Simulation summary

Calculations on MgZn2O3 (I4/mmm) with DFT (r2SCAN) yield a unit-cell parameter a of 3.008 angstrom, a unit-cell parameter c of 12.74 angstrom, a D_calc of 5.847 g/cc and an average nearest-neighbor distance of 2.116 angstrom.

Calculations on galena (lead monosulfide) (1 GPa) with DFT-PBEsol yield a unit-cell parameter a of 5.871 angstrom, a D_calc of 7.851 g/cc, an average nearest-neighbor distance of 2.936 angstrom, a d_min(S–first shell) of 2.936 angstrom, a d_max from S to its first coordination shell of 2.936 angstrom and a (V − V0)/V0 of -1.582 %. In the lab, PbS (cubic, Fm-3m) at ambient pressure shows a = 5.936 Å (299 K) and a density of 7.5973 g/cm³.

Calculations on VMoN2 (P-6m2) with DFT (r2SCAN) yield a unit-cell parameter a of 2.799 angstrom, a unit-cell parameter c of 10.94 angstrom, a D_calc of 7.823 g/cc and an average nearest-neighbor distance of 2.095 angstrom.

Calculations on sodium azide (NaN3) (R-3m) ((0001)-plane biaxial strain: +1.6%) with DFT (r2SCAN) yield a unit-cell parameter a of 3.644 angstrom, a unit-cell parameter c of 15.17 angstrom, a D_calc of 1.856 g/cc, an average nearest-neighbor distance of 1.509 angstrom, a d_min(Na–first shell) of 2.499 angstrom and a d_max from Na to its first coordination shell of 2.499 angstrom. When unstrained NaN3 (F5_1, trigonal, R-3m) is measured, a = 3.646, c = 15.214 Å and the density is 1.846 g/cm³.

Calculations on CaMg2As2 (P-3m1) with DFT-PBEsol yield a unit-cell parameter a of 4.338 angstrom, a unit-cell parameter c of 7.041 angstrom, a D_calc of 3.451 g/cc and an average nearest-neighbor distance of 2.722 angstrom. Experiment gives CaMg2As2 (P-3m1) a = 4.34, c = 7.13 Å (CaAl2Si2 type, trigonal, literature diffraction) and a density of 3.4 g/cm³ (Al2CaSi2 type, X-ray density).

Calculations on BeZnS2 (P3m1) (+1% [0001] uniaxial strain) with DFT-PBEsol yield a unit-cell parameter a of 3.588 angstrom, a unit-cell parameter c of 6.018 angstrom, a D_calc of 3.427 g/cc, an average nearest-neighbor distance of 2.163 angstrom, a d_min(Be–first shell) of 2.101 angstrom and a d_max from Be to its first coordination shell of 2.175 angstrom.

With DFT-PBEsol, we obtain for L12 scandium trialuminide (5 GPa) a unit-cell parameter a of 4.006 angstrom, a D_calc of 3.251 g/cc, an average nearest-neighbor distance of 2.833 angstrom, a d_min(Al–first shell) of 2.833 angstrom, a d_max from Al to its first coordination shell of 2.833 angstrom and a (V − V0)/V0 of -4.805 %. As measured, ScAl3 (Cu3Au type, Pm-3m) at ambient pressure has a = 4.1 Å. As measured, ScAl3 (Pm-3m) at ambient pressure has a density of 3.032 g/cm³ (X-ray density).

With DFT-PBEsol, we obtain for calcium carbodiimide (CaCN2) (R-3m) ((0001)-plane biaxial strain: +1.5%) a unit-cell parameter a of 3.711 angstrom, a unit-cell parameter c of 14.65 angstrom, a D_calc of 2.283 g/cc, an average nearest-neighbor distance of 1.541 angstrom, a d_min(C–first shell) of 1.235 angstrom and a d_max from C to its first coordination shell of 1.235 angstrom. When unstrained CaCN2 (F5_1 type, R-3m) is measured, a = 3.68, c = 14.88 Å. When unstrained CaCN2 (R-3m) is measured, the density is 2.29 g/cm³ (given as specific gravity).

Calculations on zinc-blende copper monobromide (1.5 GPa) with DFT-PBEsol yield a unit-cell parameter a of 5.542 angstrom, a D_calc of 5.598 g/cc, an average nearest-neighbor distance of 2.400 angstrom, a d_min(Cu–first shell) of 2.400 angstrom, a d_max from Cu to its first coordination shell of 2.400 angstrom and a (V − V0)/V0 of -2.495 %. Measurements on CuBr (F-43m) at ambient pressure find a density of 5.05 g/cm³. Measurements on CuBr (cubic, F-43m) at ambient pressure find a = 5.68 Å.

Calculations on fcc elemental lead (1 GPa) with DFT-PBEsol yield a unit-cell parameter a of 4.902 angstrom, a D_calc of 11.68 g/cc, an average nearest-neighbor distance of 3.466 angstrom, a d_min(Pb–first shell) of 3.466 angstrom, a d_max from Pb to its first coordination shell of 3.466 angstrom and a (V − V0)/V0 of -1.981 %. In experiments on Pb (Fm-3m) at ambient pressure, the density is 11.3 g/cm³ (300 K). In experiments on Pb (fcc, Fm-3m) at ambient pressure, a = 4.94 Å (293 K).

Calculations on sodium titanium disulfide (NaTiS2) (R-3m) with DFT-PBEsol yield a unit-cell parameter a of 3.473 angstrom, a unit-cell parameter c of 20.08 angstrom, a D_calc of 3.205 g/cc and an average nearest-neighbor distance of 2.539 angstrom. In the lab, it shows a = 3.469, c = 20.58 Å (diffraction).

With DFT-PBEsol, we obtain for zinc-blende ZnS (F-43m) (5 GPa) a unit-cell parameter a of 5.260 angstrom, a D_calc of 4.447 g/cc, an average nearest-neighbor distance of 2.278 angstrom, a d_min(Zn–first shell) of 2.278 angstrom, a d_max from Zn to its first coordination shell of 2.278 angstrom and a (V − V0)/V0 of -5.414 %. Measurements on ZnS (F-43m) at ambient pressure find a = 5.41 Å (quoted from Landolt-Börnstein). Measurements on ZnS (sphalerite, F-43m) at ambient pressure find a density of 4.1 g/cm³.

With DFT-PBEsol, we obtain for rock-salt hafnium(IV) carbide (8 GPa) a unit-cell parameter a of 4.560 angstrom, a D_calc of 13.34 g/cc, an average nearest-neighbor distance of 2.280 angstrom, a d_min(C–first shell) of 2.280 angstrom, a d_max from C to its first coordination shell of 2.280 angstrom and a (V − V0)/V0 of -2.992 %. When HfC (Fm-3m) at ambient pressure is measured, a = 4.641 Å and the density is 12.7 g/cm³ (ceramic, 298 K).

Calculations on indium monophosphide (InP) ((111)-plane biaxial strain: +1.5%) with DFT-PBEsol yield a unit-cell parameter a of 5.923 angstrom, a D_calc of 4.663 g/cc, an average nearest-neighbor distance of 2.550 angstrom, a d_min(In–first shell) of 2.550 angstrom, a d_max from In to its first coordination shell of 2.569 angstrom and a strain perpendicular to the (111) plane of -0.911 %. In experiments on unstrained InP (F-43m), a = 5.868 Å (300 K) and the density is 4.81 g/cm³.

With DFT-PBEsol, we obtain for KLiTe (P4/nmm) (4 GPa) a unit-cell parameter a of 4.567 angstrom, a unit-cell parameter c of 7.251 angstrom, a D_calc of 3.813 g/cc, an average nearest-neighbor distance of 2.923 angstrom, a d_min(K–first shell) of 3.334 angstrom and a d_max from K to its first coordination shell of 3.371 angstrom. Measurements on KLiTe (P4/nmm) at ambient pressure find a = 4.839, c = 7.717 Å (diffraction).

Calculations on SrZnSbF (P4/nmm) with DFT-PBEsol yield a unit-cell parameter a of 4.259 angstrom, a unit-cell parameter c of 9.323 angstrom, a D_calc of 5.768 g/cc and an average nearest-neighbor distance of 2.603 angstrom.

Calculations on stishovite (silicon(IV) oxide) (P42/mnm) (16 GPa) with DFT-PBEsol yield a unit-cell parameter a of 4.116 angstrom, a unit-cell parameter c of 2.651 angstrom, a D_calc of 4.442 g/cc, an average nearest-neighbor distance of 1.748 angstrom, a d_min(Si–first shell) of 1.748 angstrom and a d_max from Si to its first coordination shell of 1.771 angstrom. In the lab, SiO2 (P42/mnm) at ambient pressure shows a = 4.179, c = 2.665 Å (powder). In the lab, SiO2 (stishovite, P42/mnm) at ambient pressure shows a density of 4.28 g/cm³ (calculated from X-ray cell).

With DFT-PBEsol, we obtain for AlB2-type tantalum diboride (P6/mmm) (-3.6% [11-20] uniaxial strain) a unit-cell parameter a of 3.066 angstrom, a unit-cell parameter c of 3.337 angstrom, a D_calc of 12.64 g/cc, an average nearest-neighbor distance of 1.960 angstrom, a d_min(Ta–first shell) of 2.406 angstrom and a d_max from Ta to its first coordination shell of 2.446 angstrom. When unstrained TaB2 (P6/mmm) is measured, the density is 12.6 g/cm³ (298 K). When unstrained TaB2 (hexagonal, P6/mmm) is measured, a = 3.098 Å.

Calculations on purple plague (AuAl2) (Fm-3m) (at 10 GPa) with DFT-PBEsol yield a unit-cell parameter a of 5.858 angstrom, a D_calc of 8.290 g/cc, an average nearest-neighbor distance of 2.537 angstrom, a d_min(Au–first shell) of 2.537 angstrom, a d_max from Au to its first coordination shell of 2.537 angstrom and a (V − V0)/V0 of -7.059 %. In experiments on AuAl2 (Fm-3m) at ambient pressure, a = 5.999 Å (XRD). In experiments on AuAl2 (fcc, Fm-3m) at ambient pressure, the density is 7.71 g/cm³ (X-ray density from lattice constant).

With DFT-PBEsol, we obtain for ordered Ta0.5Nb0.5C (P-3m1) a unit-cell parameter a of 3.111 angstrom, a unit-cell parameter c of 5.524 angstrom, a D_calc of 10.68 g/cc and an average nearest-neighbor distance of 2.259 angstrom.

With DFT-PBEsol, we obtain for rock-salt scandium monophosphide (Fm-3m) a unit-cell parameter a of 5.250 angstrom, a D_calc of 3.486 g/cc, an average nearest-neighbor distance of 2.625 angstrom, a d_min(P–first shell) of 2.625 angstrom and a d_max from P to its first coordination shell of 2.625 angstrom. Experimentally, it has a = 5.312 Å (diffraction) and a density of 3.28 g/cm³ (X-ray).

With DFT-PBEsol, we obtain for KMgH3 (Pm-3m) (-1.5% uniaxial strain along [111]) a unit-cell parameter a of 3.954 angstrom, a D_calc of 1.785 g/cc, an average nearest-neighbor distance of 2.137 angstrom, a d_min(Mg–first shell) of 1.977 angstrom, a d_max from Mg to its first coordination shell of 1.977 angstrom and an average Poisson strain of 0.185 %. Measurements on unstrained KMgH3 (perovskite, Pm-3m) find a = 4.01 Å.

Calculations on Nb3MoN4 (P-6m2) with DFT-PBEsol yield a unit-cell parameter a of 2.945 angstrom, a unit-cell parameter c of 10.95 angstrom, a D_calc of 8.693 g/cc and an average nearest-neighbor distance of 2.175 angstrom.

With DFT (r2SCAN), we obtain for Al3BN2P2 (P-4m2) (+0.8% [001] uniaxial strain) a unit-cell parameter a of 3.311 angstrom, a unit-cell parameter c of 9.399 angstrom, a D_calc of 2.928 g/cc, an average nearest-neighbor distance of 1.957 angstrom, a d_min(N–first shell) of 1.932 angstrom and a d_max from N to its first coordination shell of 1.947 angstrom.

Calculations on AgIn3 (P-3m1) with DFT-PBEsol yield a unit-cell parameter a of 3.266 angstrom, a unit-cell parameter c of 9.960 angstrom, a D_calc of 8.162 g/cc and an average nearest-neighbor distance of 3.020 angstrom.

Calculations on burnt lime (CaO) with DFT-PBEsol yield a unit-cell parameter a of 4.768 angstrom, a D_calc of 3.436 g/cc, an average nearest-neighbor distance of 2.384 angstrom, a d_min(Ca–first shell) of 2.384 angstrom and a d_max from Ca to its first coordination shell of 2.384 angstrom. Measurements on it find a = 4.8 Å (sodium chloride structure, 298 K) and a density of 3.32 g/cm³ (293 K, approximate).

Calculations on In2AlN3 (I-4m2) (+1.2% [001] uniaxial strain) with DFT-PBEsol yield a unit-cell parameter a of 3.356 angstrom, a unit-cell parameter c of 14.57 angstrom, a D_calc of 6.046 g/cc, an average nearest-neighbor distance of 2.038 angstrom, a d_min(N–first shell) of 1.936 angstrom and a d_max from N to its first coordination shell of 2.152 angstrom.

With DFT-PBEsol, we obtain for TiSiC2 (P3m1) a unit-cell parameter a of 3.241 angstrom, a unit-cell parameter c of 5.056 angstrom, a D_calc of 3.609 g/cc and an average nearest-neighbor distance of 1.913 angstrom.

Calculations on YAlN2 (P3m1) ((0001)-plane biaxial strain: +3%) with DFT-PBEsol yield a unit-cell parameter a of 3.566 angstrom, a unit-cell parameter c of 5.235 angstrom, a D_calc of 4.145 g/cc, an average nearest-neighbor distance of 1.991 angstrom, a d_min(Al–first shell) of 1.855 angstrom and a d_max from Al to its first coordination shell of 2.100 angstrom.

Calculations on ordered Sc0.5Al0.5N (P4/mmm) with DFT-PBEsol yield a unit-cell parameter a of 3.037 angstrom, a unit-cell parameter c of 4.315 angstrom, a D_calc of 4.171 g/cc and an average nearest-neighbor distance of 2.147 angstrom.

With DFT-PBEsol, we obtain for ordered In0.25Al0.75P (I-42m) a unit-cell parameter a of 5.568 angstrom, a unit-cell parameter c of 11.12 angstrom, a D_calc of 3.080 g/cc and an average nearest-neighbor distance of 2.387 angstrom.

Calculations on rutile-type iridium(IV) oxide (3 GPa) with DFT-PBEsol yield a unit-cell parameter a of 4.466 angstrom, a unit-cell parameter c of 3.159 angstrom, a D_calc of 11.82 g/cc, an average nearest-neighbor distance of 1.952 angstrom, a d_min(O–first shell) of 1.952 angstrom and a d_max from O to its first coordination shell of 1.988 angstrom. Experiment gives IrO2 (P42/mnm) at ambient pressure a = 4.505, c = 3.159 Å (powder). Experiment gives IrO2 (tetragonal, P42/mnm) at ambient pressure a density of 11.66 g/cm³.